Calculated properties

calcium gallium niobium oxide Ca4GaNbO8 (space group P21/c); r²SCAN; density: 4.00 g/cm³; energy above competing phases: 17 meV/atom; cohesive energy: 5.91 eV/atom
Ba2Sn3S8 (space group Pc); HSE; calculated least direct gap: 2.81 eV; calculated band gap with spin-orbit coupling: 2.81 eV; density: 3.70 g/cm³; energy above competing phases: 52 meV/atom
θ-CuAl2 (space group I4/mcm), interstitial N; r²SCAN; binding energy of one added N atom: 1.40 eV; volume that one added N atom takes up: 6.5 Å³; change of the cell's net moment with one N atom added: 0.00 μB
ordered Hg0.25Zn0.75Te (space group Pmn21), hydrogen in an interstitial position; the study of a defect in DD-RSH-CAM (with r2SCAN+rVV10's lattice and size correction); defect's acceptor level by DD-RSH-CAM, above the valence-band top: 1.12 eV; defect's deepest level by DD-RSH-CAM, from the nearer band edge: 0.96 eV; interstitial hydrogen's donor level below the conduction-band bottom, by DD-RSH-CAM: 0.96 eV; formation energy of interstitial H⁺ at the valence-band top, from H2 gas, by DD-RSH-CAM: 1.15 eV
Zr2AlGe (space group Amm2), (110) surface; r²SCAN; work function: 4.3 eV
thallium indium disulfide-III (space group P63/mmc); r2SCAN+rVV10; volume: 24 Å³ per atom [measured: volume 23.43 Å³/atom (diffraction)]
Ag2Ga2TeSe3 (space group C2); HSE; calculated band gap: 1.3 eV
Mg2HgSe3 (space group Cc), start: r²SCAN; GW (G₀W₀@r2SCAN); calculated band gap: 2.7 eV